DFT results

PNbS<sub>4</sub> (I-4), (100) facet, 5.6 Å film
functional: revPBE
remark: doubtful: the cells may differ in a second way, such as a distortion that only some of them made, so their differences needn't come from the stated change
valence band maximum below the vacuum level: 6.03 eV

t-zirconia, (100) facet, 3.6 Å film
functional: GGA-PBE
valence band maximum below the vacuum level: 6.26 eV

SnSSe (C2/m), sheet, 2 layers
functional: PBE+D3(BJ)
valence band maximum below the vacuum level: 6.14 eV

orthorhombic germanium selenide, sheet, 3 layers
functional: rev-vdW-DF2
valence band maximum below the vacuum level: 4.72 eV
experiment: GeSe (orthorhombic layered, Pnma): ionisation energy 5.48 eV (XPS)

tetragonal zirconium oxysulfide (P4/nmm), (100) facet, 10.7 Å film
functional: revPBE
valence band maximum below the vacuum level: 5.59 eV

Be3HgS2Se2 (R3m), (11-20) surface, 7.3 Å film
functional: GGA-PBE
valence band maximum below the vacuum level: 5.53 eV

marcasite-type RuSb2 (Pnnm), (010) surface, 13.3 Å film
functional: r²SCAN
valence band maximum below the vacuum level: 4.80 eV

ordered NbAs<sub>0.5</sub>P<sub>0.5</sub> (Imm2), (010) facet, 3.4 Å film
functional: GGA-PBEsol
valence band maximum below the vacuum level: 4.92 eV

Bi2Sb4Te9, neutral Te vacancy (site 8 of 9) in a sheet, 30-atom cell
functional: DFT-LDA
valence band maximum below the vacuum level: 5.16 eV

In<sub>5</sub>N<sub>4</sub>As (Imm2), (100) facet, 3.7 Å film
functional: AM05
valence band maximum below the vacuum level: 5.08 eV

CdCl2 (R-3m), sheet, 1 layer
functional: DFT-LDA
valence band maximum below the vacuum level: 8.15 eV

anti-CdCl2-type cesium oxide, (11-20) facet, 10.3 Å film
functional: TPSS
valence band maximum below the vacuum level: 2.10 eV